1. CuPt-ordered InGaAs2 (space group R3m): WC (remark: without LO-TO splitting) top zone-centre optical mode 249 1/cm
2. InGaScAs3 (space group P3m1, no. 156): SevenNet-0 (machine-learned potential) (remark: without LO-TO splitting) top zone-centre optical mode 256 1/cm
3. TaTiSi2 (space group Pmmm), on the lattice of ZrTiSi2: PET-OMat-S (machine-learned potential) (remark: without LO-TO splitting) top zone-centre optical mode 323 1/cm
4. ordered GdGe0.5Si0.5 (space group Amm2, no. 38): PET-OMat-S (machine-learned potential) (remark: without LO-TO splitting) top zone-centre optical mode 245 1/cm
5. LaPd2Si3 (space group P6/mmm, no. 191), on the lattice of LaPd2Ga3: PET-OMat-S (machine-learned potential) (remark: without LO-TO splitting) top zone-centre optical mode 275 1/cm
6. ordered W0.5Mo0.5SeTe (space group P-6m2, no. 187), -0.75% biaxial strain in the (0001) plane: PBE+D3(BJ) (remark: without LO-TO splitting) top zone-centre optical mode 339 1/cm
7. TaNbV2O10 (space group Pm), +1.2% biaxial strain in the (100) plane: DFT (r2SCAN) (remark: without LO-TO splitting) top zone-centre optical mode 970 1/cm
8. cubic caesium lead fluoride: PET-OMat-S (machine-learned potential) (remark: without LO-TO splitting) top zone-centre optical mode 151 1/cm
9. B3AlN3As (space group P3m1): PET-MAD-S 1.6 (machine-learned potential) (remark: without LO-TO splitting) top zone-centre optical mode 1143 1/cm
10. BN (space group Fmm2), -1.5% biaxial strain in the (010) plane: GFN1-xTB (tight binding) (remark: without LO-TO splitting) top zone-centre optical mode 1347 1/cm [measured: unstrained BN (hexagonal, AA' stacking, P63/mmc): highest zone-centre phonon 1367 cm⁻¹ (infrared spectroscopy)]
11. InS (indium(II) sulfide), atomically thin sheet, +1.5% uniaxial strain in its plane, at right angles to a shortest lattice vector: rev-vdW-DF2 (remark: without LO-TO splitting) top zone-centre optical mode 281 1/cm
12. Sc3BAl2N6 (space group Amm2, no. 38): PET-MAD-S 1.6 (machine-learned potential) (remark: without LO-TO splitting) top zone-centre optical mode 962 1/cm
13. InGa5P3As3 (space group Pm, no. 6): MACE-MPA-0+D3(BJ) (machine-learned potential) (remark: without LO-TO splitting) top zone-centre optical mode 364 1/cm
14. Ca2NH (dicalcium nitride hydride) (space group P-3m1, no. 164), +4.5% shear strain between [11-20] and [1-100]: DFT (PBE) (remark: without LO-TO splitting) top zone-centre optical mode 739 1/cm
15. Al3As2Sb (space group P3m1, no. 156): DFT (PBE) (remark: without LO-TO splitting) top zone-centre optical mode 359 1/cm
16. Cu2H2OS (space group Pm, no. 6), -1.6% biaxial strain in the (001) plane: MACE-MPA-0 (machine-learned potential) (remark: without LO-TO splitting) top zone-centre optical mode 3463 1/cm
17. MgGeN2 (magnesium germanium nitride) (space group P3m1, no. 156), +3% biaxial strain in the (0001) plane: RPBE (remark: without LO-TO splitting) top zone-centre optical mode 738 1/cm
18. hydrophilite (calcium dichloride): PW91 (remark: without LO-TO splitting) top zone-centre optical mode 239 1/cm
19. ordered Sn0.5Si0.5C (space group P3m1, no. 156): PET-OMat-S (machine-learned potential) (remark: without LO-TO splitting) top zone-centre optical mode 864 1/cm
20. alpha-lead difluoride (space group Pnma, no. 62): DFT (r2SCAN) (remark: without LO-TO splitting) top zone-centre optical mode 356 1/cm [measured: PbF2 (Fm-3m): highest zone-centre phonon 257 cm⁻¹ (300 K, Raman scattering)]
21. Mg2AsI (space group R3m, no. 160), -3% uniaxial strain along [11-20]: MACE-MPA-0 (machine-learned potential) (remark: without LO-TO splitting) top zone-centre optical mode 339 1/cm
22. PbGeCO (space group P3m1, no. 156): rev-vdW-DF2 (remark: without LO-TO splitting) top zone-centre optical mode 661 1/cm
23. ordered AlSb0.25P0.75 (space group P-43m, no. 215), +1% uniaxial strain along [001]: GFN1-xTB (tight binding) (remark: without LO-TO splitting) top zone-centre optical mode 382 1/cm
24. BAs (boron monoarsenide) (space group P6_3/mmc, no. 194), +1.5% biaxial strain in the (0001) plane: GFN1-xTB (tight binding) (remark: without LO-TO splitting) top zone-centre optical mode 780 1/cm [measured: unstrained BAs (zinc blende, F-43m): highest zone-centre phonon 698 cm⁻¹ (single crystal, 294 K, Raman spectroscopy)]
25. ordered Mg0.25Cd0.25Zn0.5O (space group Amm2, no. 38), +0.8% uniaxial strain along [010]: PET-OMat-S (machine-learned potential) (remark: without LO-TO splitting) top zone-centre optical mode 557 1/cm
26. NaBiO2 (space group R-3m, no. 166): MACE-MPA-0 (machine-learned potential) (remark: without LO-TO splitting) top zone-centre optical mode 369 1/cm
27. Pb2NbSnO6 (space group Fm-3m): MACE-MPA-0 (machine-learned potential) (remark: without LO-TO splitting) top zone-centre optical mode 579 1/cm
28. CdHfO3 (cadmium hafnate) (space group R3c, no. 161), on the lattice of ZnHfO3: DFT (PBEsol) (remark: without LO-TO splitting) top zone-centre optical mode 884 1/cm
29. Hf3VO8 (space group Pmm2, no. 25): MACE-MPA-0 (machine-learned potential) (remark: without LO-TO splitting) top zone-centre optical mode 721 1/cm
30. ordered InP0.5As0.5 (space group P-4m2, no. 115): GFN1-xTB (tight binding) (remark: without LO-TO splitting) top zone-centre optical mode 327 1/cm
31. AgCuCl2 (space group P3m1, no. 156): DFT (PBE) (remark: without LO-TO splitting) top zone-centre optical mode 238 1/cm
32. CuSe (cupric selenide) (space group P4_2/mmc, no. 131): DFT (PBEsol) (remark: without LO-TO splitting) top zone-centre optical mode 254 1/cm [measured: CuSe (hexagonal CuSe, P63/mmc): highest zone-centre phonon 262 cm⁻¹ (powder, micro-Raman spectroscopy)]